DFT results

Task: estimate the B3LYP result for tetragonal ScTaO4 [No. 115] (pressure: 10 GPa).
Answer: calculated band gap 4.5 eV

When TbN (Fm-3m) is measured, the volume is 15.01 Å³/atom (diffraction).
Q: What does DFT-PBE give for NaCl-type TbN?
A: The mean atomic volume is 15 Å^3/atom.

Task: estimate the PBE0@PBE result for Rb2GeSe3 [C2/m] (-0.8% uniaxial strain along [001]).
Answer: calculated Eg^dir 3.231 eV

Task: estimate the AM05 result for Pt6Ge2Si [P-6] (-0.8% biaxial strain in the (11-20) plane).
Answer: calculated band gap 0.0 eV

Q: What does DFT-PBE give for monoclinic Hg2Zn2S3Se [No. 6]?
A: The mass per unit volume is 6.050 g/cm^3, the mean nearest-neighbour distance is 2.451 angstrom, the lattice parameter a is 6.791 angstrom, the b is 4.063 angstrom, the length of lattice vector c is 7.034 angstrom and the ∠(a, c) of the conventional cell is 90.03 degrees.

As measured, unstrained CsH2PO4 (P21/m) has a refractive index of 1.524 (at 589 nm, greatest principal value, optical microscopy).
Task: estimate the DFT-r2SCAN result for CsH2PO4 [P21/m] (-4.5% uniaxial strain along [001], other dimensions held).
Answer: lowest optical phonon frequency at Γ (imaginary shown as negative) -735.7 1/cm, mean clamped-ion dielectric constant 2.398 and directionally averaged long-wavelength refractive index 1.548

Q: What does DFT-PBEsol give for an atomically thin sheet of MnFeTe2 (-2% in-plane uniaxial strain perpendicular to the shortest lattice vector)?
A: The WF is 4.4 eV.

As measured, Zn2SiO4 (willemite, R-3) has a band gap of 5.4 eV.
Q: What does HSE06@PBE give for Zn2SiO4 [Fd-3m]?
A: The calculated band gap is 4.5 eV.

Q: What does DFT-PBEsol give for monoclinic Fe2GaN [No. 4] ((010) plane strained biaxially by +3%)?
A: The N(E) within ~0.2 eV of EF is 0.623 states/eV per atom, the spin polarisation near the Fermi level is -47.82 %, the maximum atom-resolved spin moment is 1.718 μ_B, the ΔE vs. the undeformed cell is 13.91 meV/atom and the average in-plane stress (tensile positive) is 6.268 GPa.

Task: estimate the PBE+D3(BJ) result for monoclinic Bi4O3S3 [No. 5].
Answer: lattice parameter a 11.83 angstrom, b 3.774 angstrom, length of lattice vector c 10.96 angstrom, mass per unit volume 7.844 g/cm^3, mean nearest-neighbour distance 2.373 angstrom and ∠(a, c) of the conventional cell 121.9 degrees

Q: What does DFT-PBEsol give for hexagonal Rh5B4 [No. 194] ((10-10)-plane biaxial strain: +2.4%, cell clamped out of plane)?
A: The mean nearest-neighbour distance is 2.127 angstrom, the min. Rh–1NN distance is 2.076 angstrom and the maximum distance from Rh to its first-shell neighbors is 2.334 angstrom.

Task: estimate the optB88-vdW result for monoclinic Lu2Sn2O7 [No. 12].
Answer: calculated band gap 2.6 eV

Measurements on GaP0.5As0.5 (alloy, F-43m) find a band gap of 2.05 eV.
Q: What does mBJ give for CuAu-ordered Ga2PAs?
A: The calculated band gap is 2.0 eV.

Task: estimate the MACE-MPA-0+D3(BJ) (machine-learned potential) result for monoclinic Mn5SbO12 [No. 12] ((001) plane strained biaxially by +3.6%).
Answer: mean atomic volume 13 Å^3/atom

Q: What does MACE-MPA-0+D3(BJ) (machine-learned potential) give for monoclinic ZrTi5N4O6 [No. 8] ((001) plane strained biaxially by +0.5%)?
A: The mean atomic volume is 12 Å^3/atom.

Task: estimate the PBE+D3(BJ) result for 1T-HfSe2.
Answer: stiffness matrix element C33 47.57 GPa, stiffness matrix element C44 14.62 GPa and Poisson's ratio from the Hill-averaged bulk and shear moduli 0.204

Task: estimate the PBE+rVV10L result for rhombohedral CoMnSSe [No. 160].
Answer: N(E) within ~0.4 eV of EF 0.625 states/eV per atom, spin polarisation near the Fermi level -13.47 % and maximum atom-resolved spin moment 3.587 μ_B

Task: estimate the DFT-r2SCAN result for cubic CsRbAgSbCl6 [No. 216].
Answer: calculated Eg^dir 2.665 eV

In the lab, InAs (F-43m) shows a bulk modulus of 59.1 GPa (300 K, average of literature values).
Task: estimate the DFT-PBEsol result for InAs.
Answer: bulk modulus K 56 GPa

Q: What does DFT-PBEsol give for tetragonal Y2Sc4InN7 [No. 107]?
A: The mean atomic volume is 12 Å^3/atom.

Experimentally, PbSe (Fm-3m) has a density of 8.3 g/cm³ and a = 6.124 Å (298 K).
Q: What does DFT-PBEsol give for rock-salt PbSe [No. 225]?
A: The mass per unit volume is 8.398 g/cm^3, the mean nearest-neighbour distance is 3.047 angstrom, the lattice parameter a is 6.094 angstrom and the mean bond length between the Pb site and its 6 nearest neighbours is 3.047 angstrom.

Task: estimate the PET-OMat-S (machine-learned potential) result for gray Se.
Answer: lowest optical phonon frequency at Γ (imaginary shown as negative) 82.86 1/cm

Task: estimate the DFT-HSE06 result for tetragonal PbTiO2Se [No. 123] (fixed PbTiO2S cell).
Answer: calculated Eg^dir 0.353 eV

Q: What does DFT-HSE06 give for a sheet of AlN?
A: The calculated Eg^dir is 4.796 eV.